Simulation summary

| compound | space group | system | theory | remark | result | experiment |
|---|---|---|---|---|---|---|
| ScPdAs | F-43m, no. 216 | - | DFT (LDA) | - | direction-averaged hole mass m_h (harmonic mean) 0.231 m_e; Hill-averaged shear modulus G_H 46.61 GPa; E_VRH 124.9 GPa; C11 168.7 GPa; C12 110.7 GPa | - |
| Ni5SiAs | P4/mmm, no. 123 | keeping the Ni5GaAs lattice | DFT-r2SCAN | - | D(E) averaged from about 0.2 eV below to about 0.2 eV above E_F 0.587 states/eV per atom | - |
| GaBiIn2S6 | Cm, no. 8 | - | r²SCAN+D3(BJ) | - | average distance d_avg from Bi to the 6 nearest atoms 2.801 Å; average distance d_avg from Ga to the 6 nearest atoms 2.522 Å | - |
| RbKNa2SeS | Imm2, no. 44 | - | r²SCAN+D4 | - | m_e* 0.29 m_e | - |
| RbNbSe3 | Cmc21, no. 36 | keeping the RbNbS3 lattice | BLYP | - | D(E) averaged from about 0.2 eV below to about 0.2 eV above E_F 0.240 states/eV per atom | - |
| ordered GaTe0.75Se0.25 | Pm, no. 6 | - | MS-B86bl | doubtful | m_e* 0.09 m_e | - |
| La2ScRhZn2 | I4/mmm | - | r²SCAN+D3(BJ) | doubtful: the cell and its end members may not have kept one structure | mixing enthalpy with respect to P4/mmm Sc3RhZn2 and P4/mmm La3RhZn2 78.84 meV per atom | - |
| Mg3VO4 | P2/c, no. 13 | (100)-plane biaxial strain: -2.4% | DFT-HSE06 | - | net spin moment 0.00 μB per atom | - |
| Ge5Si2C | Cmm2, no. 35 | - | GFN1-xTB (tight binding) | - | D(E) averaged from about 0.2 eV below to about 0.2 eV above E_F 0.176 states/eV per atom | - |
| InAl2P2N | Imm2, no. 44 | - | DFT-PBEsol | - | m_e* 0.16 m_e | - |
| Cd4HgSSe4 | R3m | - | PET-MAD-S 1.6 (machine-learned potential) | - | V/N 28.3 A^3/atom | - |
| KAgF2 | P63/mmc, no. 194 | (11-20)-plane biaxial strain: +1.5% | HSE06+BSE | - | binding energy of the lowest zero-momentum exciton 1.763 eV | - |
| ordered HgAs0.25P1.75 | P1, no. 1 | - | DFT-HSE06 | - | transverse sound velocity v_t of the polycrystalline aggregate 2.292 km s⁻¹; elastic Debye temperature θ_D 264.9 K | - |
| full-Heusler VRu2Si | - | pressurized to 10 GPa | DFT-r2SCAN | not the ground state | net spin moment 0.25 μB per atom | - |
| YN (yttrium mononitride) | P63/mmc, no. 194 | +1.5% [1-100]/[11-20] shear strain | TASK | - | calculated E_g (direct) 1.990 eV | unstrained YN (Fm-3m): smallest direct gap = 1.45 eV (powder, optical absorption edge) |
| Ta8Al2SiGe | P422 | - | WC | doubtful: it includes the strain energy of another functional's geometry | ΔE_f -0.32 eV/atom | - |
| AlScIn2N4 | Cmmm, no. 65 | - | DFT-HSE06 | - | theoretical density 6.617 g/cm^3; mean NN distance 2.182 Å; length of lattice vector a 6.326 Å; cell parameter along the b axis 8.926 Å; c 3.179 Å; average nearest-neighbor distance at the 6-coordinate Al site 2.172 Å | - |
| Co6Zn3Sn2Pb | Immm, no. 71 | - | TM | - | D(E) averaged from about 0.4 eV below to about 0.4 eV above E_F 0.663 states/eV per atom; spin polarization ratio near the Fermi energy 3.86 %; maximum atom-resolved spin moment 0.547 Bohr magnetons | - |
| C54 titanium digermanide | Fddd, no. 70 | (001)-plane biaxial strain: -0.5% | HSE03 | - | lowest zone-center optical phonon frequency (negative if imaginary) 96.95 cm^-1 | - |
| Cu2SiCl6 | R3, no. 146 | - | HSE06+D3(BJ) | - | calculated E_g (direct) 3.435 eV; direction-averaged hole mass m_h (harmonic mean) 2.931 m_e | - |
| MgThI6 | P-31m, no. 162 | - | HSE06+D3(BJ) | - | direction-averaged hole mass m_h (harmonic mean) 0.984 m_e; Hill-averaged shear modulus G_H 8.34 GPa; E_VRH 20.81 GPa; C11 25.10 GPa; C12 5.90 GPa; C13 3.87 GPa | - |
| TaGa2Al | I-4m2 | - | DFT-HSE06 | - | lowest zone-center optical phonon frequency (negative if imaginary) 103.3 cm^-1 | - |
| C (carbon) | Fd-3m, no. 227 | (110)-plane biaxial strain: -3% | DFT-r2SCAN | - | energy relative to the unstrained structure 42.84 meV per atom; average of the two in-plane principal stresses (tension taken as positive) -42.92 GPa | - |
| Sc3Ru2Ni | P4/mmm | - | DFT (LDA) | - | D(E) averaged from about 0.4 eV below to about 0.4 eV above E_F 0.567 states/eV per atom | - |
| PbSe2 (lead diselenide) | Pnnm, no. 58 | - | LC-ωPBE | - | calculated E_g (direct) 5.259 eV | - |
| TiNbC | Cm, no. 8 | - | DFT-HSE06 | - | D(E) averaged from about 0.4 eV below to about 0.4 eV above E_F 0.491 states/eV per atom | - |
| ScAl4P3Se3 | Pmm2 | - | SCAN+rVV10 | - | m_e* 0.58 m_e | - |
| AuAl2S3I | Cm, no. 8 | - | DFT-PBEsol | doubtful | direction-averaged optical dielectric constant 6.468; n_avg (long-wavelength limit, mean over directions) 2.543 | - |
| O (oxygen) | P42/mnm, no. 136 | - | rVV10 | without LO-TO splitting | highest phonon wavenumber at q = 0 (without LO–TO splitting) 1527 cm^-1 | - |
| InGa3AlN5 | R3m, no. 160 | (0001)-plane biaxial strain: -1.6% | DFT-PBEsol | - | lowest zone-center optical phonon frequency (negative if imaginary) 65.33 cm^-1 | - |
| Sc9Ni2Pd | Immm, no. 71 | - | r²SCAN+rVV10 | - | V/N 20.2 A^3/atom | - |
| Ta2Al3Sn | Fmmm, no. 69 | - | PET-OMat-S (machine-learned potential) | doubtful: the cell and its end members may not have kept one structure | mixing enthalpy with respect to I4/mcm TaSn2 and I4/mcm TaAl2 7.849 meV per atom | - |